Computed values

Crystal	Symmetry	System	Method	Remark	Theoretical minimum direct energy gap [eV]	expt.
defect chalcopyrite HgAl2Se4	I-4	-	SCAN	-	1.927	-
ordered In0.5Al0.5P	P-4m2	on the lattice of GaAlP2	HSE06@PBE	-	2.470	In0.5Al0.5P (alloy, F-43m): smallest direct gap 2.61 eV (film, 6e+17 carriers per cm³, p-type cladding layer in laser structure, photoreflectance)
HfPdPb	F-43m	on the lattice of HfPdSn	DFT-LDA	-	1.291	-
InB2N2P	I-4m2	-	DFT (PBE)	doubtful: the gap is so narrow that the bands may be crossed or inverted	0.103	-
lithium hexafluorophosphate	R-3	-	GW (G₀W₀@PBEsol)	-	13.02	-
indium(III) phosphide	-	-1% biaxial strain in the (001) plane	PBE+D3(BJ)	-	0.708	unstrained InP (cubic, F-43m): band gap 1.34 eV (293 K)
BAl2P2As	I-4m2	-	DFT (PBEsol)	-	0.679	-
calcia	-	-1.5% uniaxial strain along [001]	DFT (PBEsol)	-	3.896	unstrained CaO (NaCl type, Fm-3m): smallest direct gap 6.88 eV (single crystal, 2 K, direct gap at X point)
CaI2	Pnnm	-	DFT (PBE)	-	3.515	-
ZrNCl	R-3m	-	DFT-LDA	-	2.067	smallest direct gap 3.4 eV (at an unstated temperature, by optical absorption)
brucite MgH2O2	-	-	r2SCAN+D3(BJ)	-	5.371	-
calcite-type scandium borate	-	-	DFT-LDA	-	4.178	-
B4 magnesium selenide	-	-	GW (G₀W₀@PBEsol)	-	4.098	MgSe (zinc blende, F-43m): band gap 4.05 eV (300 K)
GaBAs2	R3m	-	LAK	-	0.835	-
potassium chloride	-	at 4 GPa	GW (G₀W₀@PBE)	-	8.542	KCl (NaCl type, Fm-3m) at ambient pressure: band gap 8.5 eV
SnSiO4	Cmmm	-	PBE0@PBE	-	4.782	-